compound & symmetry & system & functional & remark & calculated band gap [eV] & experimental value \\
\hline
ordered Ba0.5Sr1.5Zn & P4mm & uniaxial ε_[001] = +2%, ε_⊥ = 0 & PBEsol+D3(BJ) & - & 0.00 & - \\
antiperovskite SnCa3O & Pm-3m & - & mBJ & - & 0.20 & - \\
TiGeSi2O8 & Immm & - & LDA+U & - & 1.92 & - \\
MoTiSi2C4 & P3m1 & at 8 GPa & DFT (r2SCAN) & - & 0.00 & - \\
ordered NaAl0.5In0.5H4 & Amm2 & - & DD-RSH-CAM & - & 7.28 & - \\
ordered Mg0.25Cd0.75S0.5Te0.5 & Pm & - & HISS+SOC & - & 1.72 & - \\
zinc germanate & Imma & - & hybrid DFT (HSE06) & doubtful: two programs disagree under PBEsol & 3.00 & Zn2GeO4 (R-3): band gap = 4.4 eV (powder, diffuse reflectance) \\
gallium(II) sulfide & Pnnm & - & GLLB-SC & - & 3.30 & GaS (P63/mmc): band gap = 2.5 eV \\
BaZnSn & C2/m & - & hybrid DFT (HSE06) & - & 0.00 & - \\
Ta2YLuO8 & P2 & fixed LaYTa2O8 cell & hybrid DFT (HSE06) & - & 5.81 & - \\
α-tungsten(VI) oxide & P4/nmm & - & AM05 & - & 0.55 & WO3 (γ, monoclinic I): band gap = 2.6 eV (298 K) \\
2H-silver aluminate & - & - & M06-2X & - & 6.49 & AgAlO2 (β, cristobalite type): band gap = 2.95 eV \\
CuRuMo2 & P4mm & - & hybrid DFT (HSE06) & - & 0.00 & - \\
LaTlSSe & R3m & - & GW (G0W0@r2SCAN) & - & 2.68 & - \\
BiCdCs & P4/nmm & - & HSE12s & - & 0.00 & - \\
ordered ZnSn0.5Si0.5As2 & I-4 & - & DD-RSH-CAM+SOC & - & 1.31 & - \\